First-principles data

La4Cu6MnS10 (lanthanum copper manganese sulfide) [P-1, no. 2] was studied in SCAN, where its magnetic moment equals 0.2 μB per atom.
EuCd2P2 [P-3m1] was studied in PBE, where its formation energy equals -0.6 eV per atom.
Within r2SCAN, Al2Co3Si3O12 garnet is found to have a lattice constant a of 11.442 Å. Measurements on it find a = 11.46 Å (diffraction).
chalcopyrite zinc tin phosphide was studied in HSE06, where its volume equals 23 Å³ per atom.
Within r2SCAN+D4, ilmenite sodium bismuthate is found to have a formation energy of -1.3 eV per atom.
half-Heusler titanium nickel tin [F-43m, no. 216] was studied in optB88-vdW, where its theoretical band gap equals 0.5 eV.
perovskite potassium cobalt fluoride was studied in AM05 (remark: the highest polar mode's; the same as its TO mode, since it is a metal in this method), where its LO phonon at Γ equals 409 cm⁻¹.
orthorhombic perovskite lanthanum gallate was studied in LDA, where its formation energy equals -3.0 eV per atom.
Within optB86b-vdW, hauerite (manganese disulfide) is found to have a formation energy of -0.6 eV per atom. When MnS2 (Pa-3) is measured, the formation enthalpy is -53.5 kcal/mol (298 K).
Within vdW-DF3-opt2, Mn2SiO4 [Pnma] is found to have a bulk modulus of 123 GPa. Measurements on it find a bulk modulus of 128 GPa (olivine, single crystal, 298 K, adiabatic).
2-MnP4 [P-1] was studied in vdW-DF2, where its spin moment of Mn equals 0.00 μB.
Within BLYP, orthorhombic copper germanate (remark: it relaxed far from the starting structure) is found to have a volume of 19 Å³ per atom. Experimentally, it has a volume of 11.95 Å³/atom (diffraction).